DFT results

crystal & symmetry & system & method & remark & result & expt. \\
\hline
tetragonal Cd$_{4}$S$_{2}$SeTe & P4mm, No. 99 & - & optB88-vdW & without LO-TO splitting & highest optical phonon frequency at Γ 255 cm⁻¹ & - \\
magnesite (MgCO3) & R-3c & - & PBE+U & - & calculated band gap 4.96 eV & - \\
D03 Fe$_{3}$Ga & - & at a pressure of 5 GPa & PBEsol & - & net magnetization 1.46 Bohr magnetons per atom & - \\
orthorhombic Lu$_{2}$CoZn$_{4}$Pb$_{4}$ & Pmm2, No. 25 & - & LAK & - & D(E) averaged from about 0.4 eV below to about 0.4 eV above E$_{F}$ 0.446 states/eV per atom & - \\
Ti2InN & P63/mmc & - & LDA & - & D(E) averaged from about 0.2 eV below to about 0.2 eV above E$_{F}$ 0.547 states/eV per atom & - \\
trigonal Hg$_{3}$Zn$_{3}$S$_{5}$Se & P3m1, No. 156 & (0001) plane strained biaxially by -2% & HSE06 & - & calculated band gap 0.42 eV & - \\
monoclinic BiSbTe$_{3}$ & C2, No. 5 & - & PBEsol & - & cell volume per atom 32.1 A^3/atom & - \\
2H-WSe$_{2}$ & P6$_{3}$/mmc, No. 194 & - & LDA & - & calculated smallest valence-to-conduction band gap at the same k-point 1.548 eV & smallest direct gap = 1.62 eV (300 K, piezoreflectance) \\
rhombohedral BiFeO3 & R3c & -2.25% biaxial strain in the (0001) plane & HSE06 & - & net magnetization 0.00 Bohr magnetons per atom & BiFeO3 (perovskite): saturation moment per atom = 0.01 μB (in a saturating field, 5 K, weak ferromagnetism of canted antiferromagnet, epitaxial film, SQUID magnetometry) \\
tetragonal Hf$_{2}$Nb$_{2}$CN$_{3}$ & I4/mmm, No. 139 & at a pressure of 10 GPa & LDA & - & D(E) averaged from about 0.2 eV below to about 0.2 eV above E$_{F}$ 0.353 states/eV per atom & - \\
orthorhombic Ba$_{2}$ZnAs$_{2}$ & Ibam, No. 72 & - & HSE06@PBE & - & calculated smallest valence-to-conduction band gap at the same k-point 1.317 eV & - \\
rock-salt LaSb & Fm-3m & +1% biaxial strain in the (001) plane & PET-OMat-S (machine-learned potential) & - & E$_{strain}$ 2.732 meV atom⁻¹; ⟨σ$_{∥}$⟩ (tension positive) 1.207 GPa & - \\